First-principles data

[PET-OMat-S (machine-learned potential)] MnFeAs (#129), uniaxial strain ∥ [110]: +3%, transverse dimensions constant: energy relative to the unstrained structure = 6.527 meV per atom, applied uniaxial stress (σ > 0 for tension) = 4.882 GPa
[PET-OMat-S (machine-learned potential)] Mn2IrCu (Pmmm), +2.4% uniaxial strain along [100]: average volume per atom = 13.0 Å3/atom
[PBE] RhGe (#62): average volume per atom = 15.5 Å3/atom; vs lab value: volume 15.01 Å³/atom (diffraction)
[revTPSS] InGaAlAs3 (Cm): theoretical minimum vertical band gap = 0.748 eV
[LDA] HfSnS4 (#166): density of states within about 0.2 eV of the Fermi energy = 0.569 states/eV per atom
[r2SCAN+D4] Bi2OSI2 (#115): average volume per atom = 27.6 Å3/atom
[PET-OMat-S (machine-learned potential)] PdSn (Pm-3m): average volume per atom = 19.0 Å3/atom; vs lab value: PdSn (Pnma): volume 18.74 Å³/atom (diffraction)
[HSE06] PbTiO2S (#25), at 3 gigapascals: theoretical minimum vertical band gap = 1.246 eV